Computed values

Formula, Space group, System, measured, Functional, Volume [Å^3/atom]
B1 YN, -, -, volume 14.65 Å³/atom (diffraction), DFT-PBEsol, 14
MoGeSi, P21/m, uniaxial strain ε = +2% along [100], -, DFT-PBE, 15
Y2ScAlO6, P-6m2, -, -, SevenNet-0 (machine-learned potential), 13
scheelite-type ZrGeO4, -, uniaxial strain ε = +0.75% along [001], unstrained ZrGeO4 (I41/a): volume 10.41 Å³/atom (diffraction), rigid-ion Morse (force field), 11
Mn2PAs, Pmc21, -1.5% biaxial strain parallel to (001), -, DFT-PBE, 13
LaB2C2, P4/mbm, -, volume 11.55 Å³/atom (diffraction), DFT-PBEsol, 11
HfSnS4, Cmmm, -, -, MACE-MPA-0 (machine-learned potential), 23
BaCa2Sb2, Cmc21, -, -, PET-OMat-S (machine-learned potential), 37
MgZn3Cd2O6, Cm, -, -, SevenNet-l3i5 (machine-learned potential), 14
RuCo2TiSi4, R-3m, -, -, SevenNet-0 (machine-learned potential), 13
SnC2O6, C222, -, -, DFT-PBEsol, 12
InFeO3, R32, -, "InFeO3 (P63/mmc): volume 11.67 Å³/atom (296 K, diffraction)", SevenNet-0 (machine-learned potential), 12